crystal & symmetry & system & experiment & functional & remark & result \\
\hline
YSc$_2$In$_2$N$_5$ (yttrium scandium indium nitride) & R3m, no. 160 & -1.5% biaxial strain in the (0001) plane & - & WC & - & orientationally averaged effective hole mass (harmonic average) 0.417 mₑ \\
HfTa$_2$C$_3$ (hafnium tantalum carbide) & P$\bar{3}$m1, no. 164 & - & - & GGA-PBEsol & - & density of states N(E) averaged over approximately E$_F$ ± 0.4 eV 0.280 states/eV per atom \\
PtSn$_2$S$_5$Se & P3m1, no. 156 & - & - & r²SCAN+rVV10 & - & orientationally averaged effective hole mass (harmonic average) 1.127 mₑ \\
gallium arsenide & P6$_3$/mmc, no. 194 & - & GaAs (zincblende, F-43m): Debye temperature 355 K & PET-OMat-S (machine-learned potential) & - & Debye temperature from elastic constants 172.7 K \\
Ag2PdSn & Pm & - & - & r²SCAN & - & atomic volume 17.7 A^3/atom \\
GeSnS3Se & P3m1 & - & - & rVV10 & - & bulk modulus B$_0$ 37 GPa \\
GeZrO$_4$ & P2$_1$/c, no. 14 & - & GeZrO4 (I41/a): highest zone-centre phonon 802 cm⁻¹ (powder, Raman spectroscopy) & MACE-MPA-0 (machine-learned potential) & without LO-TO splitting & maximum zone-center phonon frequency (no LO-TO splitting) 733 cm^-1 \\
2H-gallium phosphide & - & +0.75% biaxial strain in the (0001) plane & unstrained GaP (F-43m): volume 20.24 Å³/atom (diffraction) & r²SCAN & - & atomic volume 20.5 A^3/atom \\